Computed values

ThOS (thorium oxysulfide) (space group P4/nmm) / revTPSS / volume: 17.7 Å³/atom [expt.: volume = 17.62 Å³/atom (100 K, diffraction)]
cubic spinel cadmium chromite / rVV10 / a-axis lattice constant: 8.704 Å [expt.: a = 8.567 Å (spinel)]
rutile SnO2 (space group P42/mnm) / r²SCAN / a-axis lattice constant: 4.763 Å [expt.: a = 4.73, c = 3.18 Å (cassiterite)]
tiemannite (mercury selenide) / PBE0 (remark: without LO-TO splitting) / ω_max(Γ): 118 cm⁻¹ [expt.: highest zone-centre phonon = 133 cm⁻¹ (90 K, Raman scattering)]
Li2MoO3(TeO3) (space group P21/c) / HSE / calculated electronic band gap: 4.28 eV
Na6Si3OS8 (space group P2_1/c) / GGA-PBEsol / a-axis lattice constant: 6.781 Å / length of lattice vector b: 14.343 Å / length of lattice vector c: 17.435 Å / crystallographic angle β: 112.38 °
double perovskite NbInCa2O6, on the r2SCAN+rVV10 structure / r²SCAN (remark: of the electrons alone, at long wavelengths) / optical index n: 2.09 / n_max − n_min: 0.0281
TlSe-type thallium monosulfide / GGA-PBEsol / heat of formation: -0.21 eV per atom [expt.: formation enthalpy = -0.2732 eV/atom (298 K)]
manganese aluminate spinel (space group Fd-3m) / r2SCAN+rVV10 / volume: 9.8 Å³/atom
HoIr2 (space group Fd-3m) / GGA-PBEsol / volume: 17.4 Å³/atom [expt.: volume = 17.60 Å³/atom (diffraction)]
Th3N4 (thorium(IV) nitride) (space group R-3m) / GGA-PBEsol / volume: 16.5 Å³/atom [expt.: volume = 16.96 Å³/atom (diffraction)]
bismuthinite (bismuth sulfide), on the r2SCAN+rVV10 structure / G0W0@r2SCAN / calculated minimum direct band gap: 2.01 eV [expt.: Bi2S3 (Pnma): smallest direct gap = 1.7 eV (electrodeposited film)]
kesterite copper zinc germanium selenide, on the r2SCAN structure / LC-ωPBE / calculated electronic band gap: 5.49 eV [expt.: band gap = 1.38 eV (powder, diffuse reflectance)]
α-Sr3(PO4)2 (space group R-3m) / B3LYP / heat of formation: -3.10 eV per atom [expt.: formation enthalpy = -985.4 kcal/mol, or -3.287 eV/atom (298 K)]
LiZnP (lithium zinc phosphide) (space group F-43m), on the r2SCAN structure / r2SCAN's gap plus its shift to 300 K, by r2SCAN's harmonic phonons, and in part a learned potential's expansion of a structure that it relaxed and DFT didn't / calculated electronic band gap: 1.49 eV [expt.: band gap = 2.04 eV (optical measurement at room temperature)]
alpha-gallium nitride / HSE (remark: without LO-TO splitting) / ω_max(Γ): 708 cm⁻¹ [expt.: highest zone-centre phonon = 692 cm⁻¹ (300 K, inelastic x-ray scattering)]
tephroite (manganese orthosilicate) / r2SCANh / Debye temperature (ΘD): 531 K [expt.: Debye temperature = 535 K (300 K, from elastic constants)]
rock-salt silver bromide / optB88-vdW (remark: without LO-TO splitting) / ω_max(Γ): 83 cm⁻¹ [expt.: highest zone-centre phonon = 85 cm⁻¹ (25 K, far-infrared reflection)]
OsTe2 (space group Pa-3) / revPBE+D3 / heat of formation: -0.15 eV per atom
CuAl2-type iron digermanide / HSEsol / a-axis lattice constant: 5.913 Å / length of lattice vector c: 4.895 Å [expt.: a = 5.9, c = 4.94 Å (tetragonal)]
Pd2Si (palladium silicide) (space group P-62m) / HSE / volume: 14.0 Å³/atom [expt.: volume = 13.94 Å³/atom (diffraction)]
CeRhIn5 (space group P4/mmm) / r2SCAN+rVV10 / bulk modulus: 78 GPa [expt.: bulk modulus = 82.5 GPa (tetragonal HoCoGa5 type, single crystal, 300 K, resonant ultrasound spectroscopy)]
WB4 (tungsten tetraboride) (space group P6_3/mmc) / rev-vdW-DF2 / heat of formation: -0.24 eV per atom
wurtzite cadmium selenide (space group P6_3mc) / HSE06+D3 (remark: without LO-TO splitting) / ω_max(Γ): 197 cm⁻¹